Pb2SiGe3 (P3m1) | r2SCAN | formation energy per atom 0.28 eV/atom
wurtzite BP (P63mc) | PBE (remark: doubtful: it includes the strain energy of another functional's geometry) | formation energy per atom -0.42 eV/atom [measured: BP (F-43m): formation enthalpy -115 kJ/mol (give or take 0.024, from β-rhombohedral boron and white phosphorus, at 298 K, by fluorine combustion calorimetry)]
Al<sub>2</sub>InN<sub>3</sub> (P-3m1, #164) | LDA (remark: doubtful: it includes the strain energy of another functional's geometry) | formation energy per atom -0.97 eV/atom
CoNiCu (Fmm2, #42) | r2SCAN (remark: doubtful: it includes the strain energy of another functional's geometry) | formation energy per atom 0.11 eV/atom
BaCaFeH<sub>6</sub> (F-43m, #216) | SevenNet-0 (machine-learned potential) | formation energy per atom -0.51 eV/atom
HfZr6CN6 (Cm) | PBE (remark: doubtful: it includes the strain energy of another functional's geometry) | formation energy per atom -1.73 eV/atom
Na2MnFeF6 (C2/m) | PBE (remark: not the ground state) | formation energy per atom -2.36 eV/atom
LiAlHf<sub>2</sub>O<sub>6</sub> (Pmm2, #25) | MACE-MPA-0 (machine-learned potential) | formation energy per atom -3.06 eV/atom
Si3N2O3 (Cmc21) | SCAN (remark: doubtful: it includes the strain energy of another functional's geometry) | formation energy per atom -1.95 eV/atom
Sr<sub>2</sub>Cr<sub>5</sub>C<sub>4</sub> (C2/m, #12) | PBE | formation energy per atom 0.17 eV/atom
Cr<sub>3</sub>SnN (R-3m, #166) | PBE | formation energy per atom -0.15 eV/atom
ordered Sn<sub>0.5</sub>Ge<sub>0.5</sub>Te<sub>2</sub> (P-3m1, #164) | r2SCAN (remark: doubtful: it includes the strain energy of another functional's geometry) | formation energy per atom 0.01 eV/atom
AuSn<sub>8</sub>Sb (C222, #21) | LDA (remark: doubtful: it includes the strain energy of another functional's geometry) | formation energy per atom 0.00 eV/atom
TiSiN<sub>2</sub>O (Cc, #9) | SevenNet-l3i5 (machine-learned potential) | formation energy per atom -1.75 eV/atom
Hg8Se2Te3S3 (Pm) | MACE-MPA-0 (machine-learned potential) | formation energy per atom -0.16 eV/atom
CsCl-type PdMg (Pm-3m) | PET-OMAD-S (machine-learned potential) | formation energy per atom -0.70 eV/atom
SiZr<sub>3</sub>O<sub>8</sub> (Pmmm, #47) | r2SCAN | formation energy per atom -3.09 eV/atom
Sc<sub>3</sub>AlO<sub>6</sub> (Cm, #8) | PBEsol | formation energy per atom -3.41 eV/atom
ordered In<sub>0.5</sub>Al<sub>0.5</sub>N (P3m1, #156) | optB88-vdW | formation energy per atom -0.88 eV/atom
NaCaLaI<sub>6</sub> (P312, #149) | AM05 | formation energy per atom -1.76 eV/atom
CoSi (Fm-3m) | revPBE | formation energy per atom 0.14 eV/atom [measured: CoSi (P213): formation enthalpy -95.9 kJ/mol (298 K)]
TaNiGeSi (Pmn2<sub>1</sub>, #31) | LAK (remark: doubtful: it includes the strain energy of another functional's geometry) | formation energy per atom -0.01 eV/atom
ordered W<sub>0.5</sub>Mo<sub>0.5</sub>Pt (Pm, #6) | revTPSS (remark: doubtful: it includes the strain energy of another functional's geometry) | formation energy per atom -0.18 eV/atom
Ni<sub>6</sub>GaSn (P-6m2, #187) | PBE | formation energy per atom -0.22 eV/atom